{"formula": "BaCu2As2", "sg": "I4/mmm", "case": "(101) surface, 11.8 Å film", "xc": "PBEsol+D3", "WF [eV]": 4.4}
{"formula": "Sb8Te7S5", "case": "atomically thin sheet", "xc": "PBE", "mixing enthalpy ΔH_mix with respect to Sb2Te3 and Sb2S3 in the same 2D structure [meV atom⁻¹]": 28.51}
{"formula": "O'3-NaNiO2", "sg": "C2/m", "case": "(100) surface, 7.5 Å film", "xc": "r2SCAN", "remark": "doubtful: the cell's symmetry or starting geometry may have kept it from a lower structure", "WF [eV]": 5.8}
{"formula": "β-gallium mononitride", "case": "point defect C_N, 1 in 16", "xc": "RPBE", "energy of substitution [eV]": 2.9}
{"formula": "Mg2MnB6", "sg": "C2/m, No. 12", "case": "(001) surface plane, 12.4 Å film", "xc": "PBE", "mean nearest-neighbour distance [Å]": 1.911, "film thickness t from the outermost nuclear positions [Å]": 10.47, "shortest interatomic distance [Å]": 1.621}
{"formula": "rhombohedral tetraaluminium tricarbide", "case": "(11-20) surface plane, 6.7 Å film", "xc": "rev-vdW-DF2", "E_vac − E_CBM [eV]": 3.5}
{"formula": "WMoSe4", "sg": "C2/m, No. 12", "case": "atomically thin sheet, 1 layer", "xc": "optB88-vdW", "E_vac − E_CBM [eV]": 3.9}
{"formula": "Y2LuScO6", "sg": "P3m1", "case": "Sr substituting for Y (site 2 of 2), 1 in 8", "xc": "PBE", "remark": "doubtful", "energy of substitution [eV]": 4.4}
{"formula": "NaCl-type strontium monoselenide", "case": "(110) surface plane, 6.6 Å film", "xc": "PBE0@PBE", "E_vac − E_CBM [eV]": 2.1, "expt.": "SrSe (Fm-3m): electron affinity 1.77 eV (temperature dependence of conductivity and thermionic emission)"}
{"formula": "Ge2BiSbTe5", "sg": "Cm, No. 8", "case": "(010) surface plane, 6.1 Å film", "xc": "LDA", "valence band maximum below the vacuum level [eV]": 4.9}
{"formula": "Hf3TaSi8", "sg": "C222, No. 21", "case": "neutral point defect V_Si (next to 4 Hf, 9 Si and 1 Ta), 24-atom cell, from the pure elements", "xc": "PBE", "defect formation energy [eV]": 2.2}
{"formula": "lead monotelluride (PbTe)", "case": "thin film exposing the (010) face, about 8 Å thick", "xc": "WC", "E_vac − E_CBM [eV]": 4.2}